Calculated properties

Calculations on the (110) surface of CsCl-type RuSi (Pm-3m) (8.2 Å film) with PET-OMAD-S (machine-learned potential) yield a surface energy of 1.8 J/m².
Calculations on the (10-10) face of ordered Sn0.25Si0.75 (No. 164) (7.0 Å film, hydrogen-capped) with revTPSS yield a calculated electronic band gap of 0.6 eV.
Calculations on the (100) face of BaCoFeAs2 (No. 119) (3.9 Å film) with BLYP (remark: doubtful) yield a work function Φ of 3.7 eV.
Calculations on Li4TaNb3O12 (No. 146) with MACE-MPA-0+D3(BJ) (machine-learned potential) yield an atomic volume of 11 Å3/atom.
With r²SCAN+rVV10, we obtain for β-tin Si a density of states within about 0.4 eV of the Fermi energy of 0.334 states/eV per atom.
With r²SCAN+D3(BJ), we obtain for ordered GaTe0.25Se0.75 (No. 156) a calculated max. energy gap near E_F of 1.063 eV and a calculated HOMO-LUMO gap of 1.063 eV.
With LDA, we obtain for the (010) face of ordered Zr0.5Ti0.5Si2 (No. 38) (3.6 Å film) a work function Φ of 4.5 eV.
With MACE-MPA-0 (machine-learned potential), we obtain for ScTaO4 (No. 36) a formation energy from the elements of -3.3 eV/atom.
Calculations on Sr4Nb2TiPbO12 (No. 123) with PBE (remark: doubtful: the cell and its end members may not have kept one structure) yield an enthalpy of mixing ΔH_mix from the P4/mmm end members Sr2NbTiO6 and Sr2NbPbO6 of 0.359 meV/atom.
With MACE-MPA-0 (machine-learned potential), we obtain for a neutral missing Ba atom in Ba3N (No. 162) (24-atom cell, Ba-rich) an energy of formation of 0.7 eV.
Calculations on fluorite-type CoSi2 with PBE yield a density of states within about 0.2 eV of the Fermi energy of 0.334 states/eV per atom and an average Fermi velocity of 7.575 10⁵ m/s.
With PBEsol, we obtain for substitutional Cr on the W site in WMo2 (No. 164) (1 in 9) a density of states within about 0.4 eV of the Fermi energy of 0.627 states/eV per atom.
Calculations on substitutional N on the O site (site 2 of 6) in ordered W0.5Mo0.5O3 (No. 11) (4.17% N) with PBE yield a total magnetization of the cell of 1 μ_B and a largest single-site spin moment (m_max) of 0.693 μ_B.
With HSE06, we obtain for the (010) face of ordered Si0.5Ge0.5 (No. 38) (9.9 Å film, hydrogen-capped) an E_vac − E_VBM of 4.9 eV.
With LDA (VWN), we obtain for the (001) face of Hf3C2N (No. 139) (6.9 Å film) a density of states within about 0.2 eV of the Fermi energy of 0.214 states/eV per atom.
Calculations on the (11-20) surface of CoCu (P-6m2) (6.2 Å film) with PBE yield a ⟨d_NN⟩ of 2.392 Å, a slab thickness d between the centres of the outermost atoms of 4.989 Å and a shortest interatomic distance of 2.307 Å.
With PBE, we obtain for substitutional In on the Ni site (site 1 of 2) in FeNi5Ga2N2 (No. 139) (20% In) a lattice constant a of 5.876 Å, a lattice parameter c of 7.438 Å, an avg. dopant–NN distance (2 neighbors) of 2.590 Å and a relative change in volume per atom of 14.16 %.
With revPBE, we obtain for substitutional Sb on the Ti site (site 1 of 2) in BaSr2Ti3O9 (No. 164) (1 in 9) (remark: doubtful) a total magnetization of the cell of 0.001 μ_B and a largest single-site spin moment (m_max) of 0.000 μ_B.
Calculations on a free-standing 2D crystal of Hf2SnS6 (No. 12) (1 layer) with PBE+D3(BJ) yield a harmonic average of the effective mass of holes over crystal directions of 0.415 m₀.
With PBEsol, we obtain for ordered PbS0.5Se0.5 (No. 166) a calculated max. energy gap near E_F of 0.310 eV and a calculated HOMO-LUMO gap of 0.310 eV. When PbS0.5Se0.5 (alloy, Fm-3m) is measured, the band gap is 0.33 eV (300 K).
With PBE+D3(BJ), we obtain for HfSeTe (P3m1) a D(E_F) of 0.236 states/eV per atom and an average Fermi velocity of 3.729 10⁵ m/s.
Calculations on the (110) face of ordered Ge0.5Si0.5O2 (No. 20) (15.2 Å film) with PBEsol yield a conduction band minimum below the vacuum level of 4.2 eV.
Calculations on a neutral Si-on-Ge antisite in Ge3Si3N8 (P-6) (28-atom cell, from the pure elements) with RPBE (remark: doubtful: it includes the strain energy of another functional's geometry) yield an energy of formation of -2.7 eV.
Calculations on Na2HCl (R-3m) with HSE06@PBE yield a calculated minimum direct band gap of 5.204 eV.